First-principles data

When CGe<sub>3</sub>Pb<sub>6</sub> (R3m, #160) is calculated with r2SCAN (remark: without LO-TO splitting), the ω<sub>max</sub>(Γ) is 457 cm-1.
When TaTi2Ru (P4/mmm) is calculated with RPA@r²SCAN, the formation energy from the elements is -0.34 eV atom⁻¹.
When β-OPb (Pbcm, #57) is calculated with LDA, the calculated band gap is 2.00 eV. When OPb (Pbcm) is measured, the band gap is 2.5 eV (orthorhombic beta).
When Al<sub>3</sub>AsP<sub>2</sub> (C222, #21) is calculated with HSE06, the calculated lowest direct bandgap is 2.183 eV.
When Mg<sub>2</sub>Si (Fm-3m, #225) is calculated with SG4, the lowest ω<sub>opt</sub>(Γ) (< 0 if imaginary) is 261.1 cm-1.
When AsC<sub>2</sub>InV<sub>4</sub> (P-6m2, #187) is calculated with PBEsol, the resistivity ρ at 300 K is 32.6 μΩ-cm.
We ran HSE06 on CdCu<sub>6</sub>In (P-6m2, #187) (remark: doubtful) and found that its density of electronic states g(E) within roughly 0.2 eV on either side of the Fermi level is 0.281 states/eV per atom.
When HfN<sub>2</sub>W (P-6m2, #187) is calculated with PET-OMAD-S (machine-learned potential), the lowest ω<sub>opt</sub>(Γ) (< 0 if imaginary) is 98.34 cm-1.
We ran PBEsol on InAuAs2 (P2/m) and found that its bulk modulus B is 60 GPa.
We ran PET-OMat-S (machine-learned potential) on Sr2Cu2PAs (P-6m2) and found that its formation energy from the elements is -0.81 eV atom⁻¹.
We ran MACE-MPA-0 (machine-learned potential) on In<sub>3</sub>Y (I4/mmm, #139) and found that its mean atomic volume is 25.5 Å3/atom. When In3Y (Pm-3m) is measured, the volume is 24.33 Å³/atom (diffraction).
When MoNV (P4/nmm, #129) is calculated with HSE06, the density of electronic states g(E) within roughly 0.2 eV on either side of the Fermi level is 0.363 states/eV per atom.